Calculated properties

Rh(111) with Zr in a quarter of its top layer by r²SCAN+rVV10 (remark: the program warned about an electronic state; the slab's magnetism may be an artefact; the added element's arrangement is assumed) => work function φ 4.70 eV
MoSi2, crystal surface cut parallel to the (3 2 -1) plane, C11b structure, unreconstructed, vicinal to (110), second lowest-energy edge termination in PBEsol at midway chemical potentials, whose least coordinated atom is Si with 5 neighbours, with 1 more Si atom per period than the crystal and its terraces would have by RPBE on rescaled PBEsol geometries (remark: not checked against measurements) => work function φ 4.56 eV
TiN in #225, crystal surface cut parallel to the (5 -1 1) plane, unreconstructed, vicinal to (100), most stable step-edge termination (PBEsol, mid-range chemical potentials), lowest-coordinated atom 3-fold N, excess of 0.5 N atoms per period relative to bulk plus terraces by r²SCAN+rVV10 on rescaled PBEsol geometries (remark: not checked against measurements) => work function φ 3.95 eV
(110) PdAl surface in #198, outer planes as cut: Pd/AlPd/Al/Al at depths of 0.0/0.7/1.4/1.8 Å by r²SCAN+rVV10//rev-vdW-DF2 (remark: not checked against measurements) => work function φ 4.63 eV
pseudomorphic Ni overlayer on Cu(100) at 1 ML coverage by r²SCAN+rVV10 (remark: the added element's arrangement is assumed) => work function φ 4.86 eV
(102) Rh2Si surface in #62, outer planes as cut: Si/Si/Si/Rh at depths of 0.0/0.1/0.2/0.4 Å, axes: 5.5 × 3.9 × 7.4 Å by optB88-vdW//rev-vdW-DF2 (remark: not checked against measurements) => work function φ 4.91 eV
Ni2Al3 in P-3m1, (01-11) surface, outer planes as cut: Al/Al/Ni/Al at depths of 0.0/1.1/1.4/1.9 Å, axes: 4.0 × 4.0 × 4.9 Å by optB88-vdW//rev-vdW-DF2 (remark: not checked against measurements) => work function φ 4.69 eV
(111) IrSi surface in #62, outer planes as cut: Si/Ir/Si2/Ir at depths of 0.0/0.2/0.3/0.5 Å, axes: 5.6 × 3.3 × 6.3 Å by optB88-vdW//rev-vdW-DF2 (remark: not checked against measurements) => work function φ 4.83 eV [measured: IrSi (Pnma): work function 5.08 eV (photoemission in UHV)]
(001) NbAl3 surface in #139, outer planes as cut: AlNb/Al2/AlNb/Al2 at depths of 0.0/2.2/4.3/6.5 Å, axes: 3.8 × 3.8 × 8.6 Å by r²SCAN+rVV10//rev-vdW-DF2 (remark: not checked against measurements) => work function φ 4.55 eV
NiAl in Pm-3m, (2 -1 1) surface, unreconstructed, vicinal to Al-ended (100), second lowest-energy edge termination in PBEsol at midway chemical potentials, whose least coordinated atom is Ni with 8 neighbours, with 1 fewer Al atom per period than the crystal and its terraces would have by PBEsol (remark: not checked against measurements) => work function φ 4.46 eV
Pt2Si in I4/mmm, (211) surface, outer planes as cut: Si/Pt/Pt/Si at depths of 0.0/0.4/1.3/1.7 Å, axes: 4.0 × 4.0 × 6.0 Å by rev-vdW-DF2 (remark: not checked against measurements) => work function φ 4.79 eV [measured: Pt2Si (I4/mmm): work function 5.6 eV (approximate mid-value of reported values)]
(210) RhAl surface in #221, outer planes as cut: Al/Rh/Al/Rh at depths of 0.0/0.7/1.3/2.0 Å by rev-vdW-DF2 (remark: not checked against measurements) => work function φ 4.30 eV
(001) WSi2 surface in #139, outer planes as cut: Si/Si/W/Si at depths of 0.0/1.3/2.6/3.9 Å, axes: 3.2 × 3.2 × 7.9 Å by r²SCAN+rVV10//rev-vdW-DF2 (remark: not checked against measurements) => work function φ 5.32 eV [measured: WSi2 (I4/mmm): work function 4.62 eV]
(102) RhSi surface in #62, outer planes as cut: Rh/Rh/Si/Rh at depths of 0.0/0.5/1.1/1.4 Å, axes: 5.6 × 3.1 × 6.4 Å by r²SCAN+rVV10//rev-vdW-DF2 (remark: not checked against measurements) => work function φ 4.34 eV
(331) CoSi2 surface in #225, outer planes as cut: Si/Si/Co/Si at depths of 0.0/0.6/0.9/1.2 Å by RPBE//rev-vdW-DF2 (remark: not checked against measurements) => work function φ 5.06 eV [measured: CoSi2 (Fm-3m): work function 4.4 eV (approximate mid-value of reported values)]
(011) ZrSi2 surface in #63, outer planes as cut: Zr/Si/Si/Zr at depths of 0.0/0.2/0.6/0.8 Å, axes: 3.7 × 14.8 × 3.7 Å by RPBE//rev-vdW-DF2 (remark: not checked against measurements) => work function φ 3.57 eV [measured: ZrSi2 (Cmcm): work function 3.95 eV]
(750) W surface in #229, miscut from (110), without reconstruction by PBEsol (remark: not checked against measurements) => work function φ 4.65 eV [measured: W (Im-3m): work function 4.3 eV (single crystal, cold field-emission tip)]
(102) PtSi surface in #62, outer planes as cut: Pt/Pt/Si/Pt at depths of 0.0/0.6/1.2/1.3 Å, axes: 5.7 × 3.6 × 6.0 Å by RPBE//rev-vdW-DF2 (remark: not checked against measurements) => work function φ 4.50 eV [measured: PtSi (Pnma): work function 4.97 eV]
(201) TiSi surface in #62, outer planes as cut: TiSi/Si/Si/TiSi at depths of 0.0/0.6/0.9/1.5 Å, axes: 6.5 × 3.6 × 5.0 Å by RPBE//rev-vdW-DF2 (remark: not checked against measurements) => work function φ 3.89 eV
Pt(111) with a quarter monolayer of O adsorbed at fcc hollows in a (2×2) pattern by RPBE on r²SCAN+rVV10 geometries => work function φ 5.56 eV
2-ML-thick Rh film grown pseudomorphically on Ir(111) by r²SCAN+rVV10 (remark: the program warned about an electronic state; the slab's magnetism may be an artefact; the added element's arrangement is assumed) => work function φ 5.21 eV
(131) TiSi2 surface in #70, outer planes as cut: TiSi2/TiSi/Si/TiSi2 at depths of 0.0/1.7/1.8/2.3 Å, axes: 4.8 × 8.3 × 8.5 Å by rev-vdW-DF2 (remark: not checked against measurements; the surface reconstructs far from this termination) => work function φ 4.17 eV [measured: TiSi2 (Fddd): work function 3.95 eV]
(103) Al3Ti surface in #139, outer planes as cut: Al/Al/Al/Ti at depths of 0.0/0.6/1.1/1.7 Å, axes: 3.8 × 3.8 × 8.6 Å by rev-vdW-DF2 (remark: not checked against measurements) => work function φ 4.03 eV
(111) Ag surface in #225, assuming the surface does not reconstruct by RPBE on rescaled PBEsol geometries (remark: not checked against measurements) => work function φ 4.18 eV [measured: work function 4.5 eV (single crystal, (111) face, 298 K, UPS secondary electron cutoff)]
pseudomorphic Re overlayer on Ru(0001) at 1 ML coverage by PBEsol (remark: the added element's arrangement is assumed) => work function φ 5.44 eV
(10-12) VSi2 surface in #180, outer planes as cut: V/VSi/Si/Si2 at depths of 0.0/0.4/0.8/1.2 Å by rev-vdW-DF2 (remark: not checked against measurements) => work function φ 4.30 eV [measured: VSi2 (P6422): work function 4.63 eV (photoemission in ultrahigh vacuum)]
(301) CuAl2 surface in #140, outer planes as cut: Al/Al/Cu/Al at depths of 0.0/0.1/0.5/0.9 Å, axes: 6.0 × 6.0 × 4.9 Å by r²SCAN+rVV10//rev-vdW-DF2 (remark: not checked against measurements) => work function φ 4.19 eV
(110) Ta surface in #229, assuming the surface does not reconstruct by PBEsol (remark: not checked against measurements) => work function φ 4.85 eV [measured: work function 4.74 eV (single crystal, (110) face, recommended from several methods)]
RuAl in Pm-3m, (320) surface, unreconstructed, vicinal to (110), lowest-energy edge termination in PBEsol at midway chemical potentials, whose least coordinated atom is Al with 8 neighbours, with 0.5 more Al atoms per period than the crystal and its terraces would have by RPBE on rescaled PBEsol geometries (remark: not checked against measurements) => work function φ 4.35 eV
(101) Mo5Si3 surface in #140, outer planes as cut: Mo/Si/Mo/MoSi at depths of 0.0/0.4/0.6/0.8 Å, axes: 9.7 × 9.7 × 4.9 Å by r²SCAN+rVV10//rev-vdW-DF2 (remark: not checked against measurements) => work function φ 4.52 eV
(111) TiC surface in #225, asymmetric C/Ti-terminated (1×1) slab, 17.5 Å thick, cut across a 1.25 Å interlayer gap and relaxed by r2SCAN (remark: r2SCAN probably overstates the clean faces' magnetism) => work function φ (on the side cut with C outermost) 5.71 eV, work function φ (on the side cut with Ti outermost) 3.67 eV
CuAl in C2/m, (111) surface, outer planes as cut: Cu/AlCu/Cu/Al2 at depths of 0.0/0.3/0.7/1.4 Å, axes: 12.1 × 4.1 × 6.9 Å by r²SCAN+rVV10//rev-vdW-DF2 (remark: not checked against measurements) => work function φ 4.56 eV